W2O5Cl2 [Fmm2] by HSE => theoretical E_g 3.21 eV
LiNa2SbSe3 [P213] by r2SCAN+rVV10 => theoretical E_g 2.32 eV
ReTeS [F-43m] by HSE => theoretical E_g 0.57 eV
NaOCN [R3m] by HSE => theoretical E_g 5.93 eV
NbHf2HS6 [R3m] by HSE => theoretical E_g 1.54 eV
RbPbCO3F [P-6m2] by HSE => theoretical E_g 4.45 eV; vs expt.: band gap = 4.1 eV (powder, 295 K, diffuse reflectance absorption edge)
CaLiSb [Pnma] by HSE => theoretical E_g 1.13 eV
LaAlSnS4 [P21] by HSE => theoretical E_g 3.01 eV